First-principles data

* tetragonal Ba2FeNbO6 (P4/mmm, #123), P4/mmm order with 33% unlike pairs: r2SCAN (remark: not the ground state) V/N 13.4 Å3/atom
* trigonal W2Mo2Se7Te (P3m1, #156): PBE+D3(BJ) calculated minimum direct band gap 1.325 eV
* monoclinic Cu2BiSbS4 (P2_1/m, #11), +1.2% uniaxial strain along [010]: PET-OMat-S+D3(BJ) (machine-learned potential) V/N 20.7 Å3/atom
* trigonal Cd2ZnCl6 (P-3m1, #164), +1.5% uniaxial strain along [11-20]: PBE (remark: doubtful) harmonic average of the effective mass of holes over crystal directions 1.723 m0
* orthorhombic FePtPdNi (Pmmm, #47), -1.5% biaxial strain in the (010) plane: PBE magnetic moment per atom 1.16 μB per atom
* orthorhombic H2SO4 (P2_12_12_1, #19): SevenNet-l3i5+D3(BJ) (machine-learned potential) V/N 10.6 Å3/atom; vs measured: H2SO4 (C2/c): volume 11.15 Å³/atom (diffraction)
* orthorhombic In2TeS (Fmmm, #69): PBEsol V/N 28.1 Å3/atom
* tetragonal TiTa2Nb2Ru5 (P4/mmm, #123): r2SCAN V/N 15.6 Å3/atom
* hexagonal NiSb: PBEsol average DOS within approximately ±0.2 eV of the Fermi level 0.503 states/eV per atom, mean Fermi velocity ⟨vF⟩ 6.155 10⁵ m/s
* Li4TaCo3O8 (R-3m), -4.5% uniaxial strain along [0001]: r²SCANh magnetic moment per atom 0.62 μB per atom
* trigonal VNbCN (P3m1, #156), +3% biaxial strain in the (0001) plane, other dimensions held: LDA average DOS within approximately ±0.2 eV of the Fermi level 0.605 states/eV per atom, mean Fermi velocity ⟨vF⟩ 3.278 10⁵ m/s
* NiCl2, sheet, +2.4% biaxial strain in its plane: PBEsol electron affinity 5.47 eV
* IrNiGe (P63/mmc): PET-OMat-S (machine-learned potential) (remark: without LO-TO splitting) ω_max(Γ) 252 1/cm
* B1 InN, +1.5% biaxial strain in the (001) plane, other dimensions held: PBEsol (remark: doubtful) average DOS within approximately ±0.2 eV of the Fermi level 0.037 states/eV per atom
* orthorhombic LaLuO3 (Pnma, #62), +2% uniaxial strain along [001]: PBE0@PBE calculated Eg 8.17 eV; vs measured: unstrained LaLuO3 (perovskite, Pnma): optical gap 5.6 eV
* In2Ga2SSe3 (P3m1), +1.2% biaxial strain in the (0001) plane: PBE+D3(BJ) electron effective mass m* 0.10 m0
* orthorhombic Ta3Si5Ge8 (Pmm2, #25): PW91 average DOS within approximately ±0.4 eV of the Fermi level 0.551 states/eV per atom
* monoclinic CuZnO2 (Cm, #8): PBE (remark: doubtful) magnetic moment per atom 0.14 μB per atom
* beta-SnSe (Cmcm): LDA (remark: doubtful) calculated minimum direct band gap 0.460 eV; vs measured: SnSe (Pnma): smallest direct gap 1.3 eV (bulk)
* BiInSb2Te6, sheet: PBE+D3 (remark: doubtful) calculated minimum direct band gap 0.749 eV
* trigonal PdNi3Si2 (P-3m1, #164): PBE average DOS within approximately ±0.2 eV of the Fermi level 0.553 states/eV per atom
* tetragonal Ba3Sn2 (P4_32_12, #96), -1.5% uniaxial strain along [001], other dimensions held: r2SCAN average nearest-neighbor distance ⟨dNN⟩ 3.326 Å, minimum first-shell distance around Sn 2.965 Å, distance from Sn to its farthest first-shell neighbor 2.965 Å
* rhombohedral Hf2Zr3CN4 (R-3m, #166): r2SCAN average DOS within approximately ±0.2 eV of the Fermi level 0.311 states/eV per atom
* CoGe (Pm-3m): LDA average DOS within approximately ±0.2 eV of the Fermi level 0.988 states/eV per atom, mean Fermi velocity ⟨vF⟩ 2.906 10⁵ m/s, spin polarization near EF -49.25 %, largest local spin magnetic moment μ_spin 0.528 Bohr magnetons
* Ge2SeTe, sheet, +6% biaxial strain in its plane: rev-vdW-DF2 ΔE vs. the undeformed cell 44.15 meV/atom, average in-plane stress (tensile positive) 4.523 N/m
* tetragonal YSc2N3 (I4/mmm, #139), +1.6% biaxial strain in the (001) plane: rev-vdW-DF2 V/N 12.9 Å3/atom
* BiSb3S6, sheet: LAK calculated minimum direct band gap 1.752 eV
* monoclinic Mg5HgSTe2Se3 (Cm, #8): PBEsol harmonic average of the effective mass of holes over crystal directions 0.459 m0
* Heusler TiAlRu2: r2SCAN average DOS within approximately ±0.2 eV of the Fermi level 0.856 states/eV per atom, mean Fermi velocity ⟨vF⟩ 3.410 10⁵ m/s, GH 100.5 GPa, Young's modulus E in the Hill approximation 262.9 GPa, C11 364.9 GPa, C12 159.0 GPa
* monoclinic MgHg3S2Se2 (Cm, #8): PET-OMAD-S (machine-learned potential) softest optical mode frequency at q = 0 (negative if unstable) 19.06 1/cm
* tetragonal BaMnSb2 (I4/mmm, #139), -2.4% biaxial strain in the (100) plane: PBEsol c 23.42 Å, ρ 6.495 g/cm3, average nearest-neighbor distance ⟨dNN⟩ 2.965 Å, minimum first-shell distance around Mn 2.658 Å, distance from Mn to its farthest first-shell neighbor 2.681 Å, perpendicular strain ε⊥ along the (100) normal 1.708 %; vs measured: unstrained BaMnSb2 (I4/mmm): a = 4.53, c = 24.34 Å (diffraction)
* trigonal CoCuAl3 (P3m1, #156): PBE V/N 14.3 Å3/atom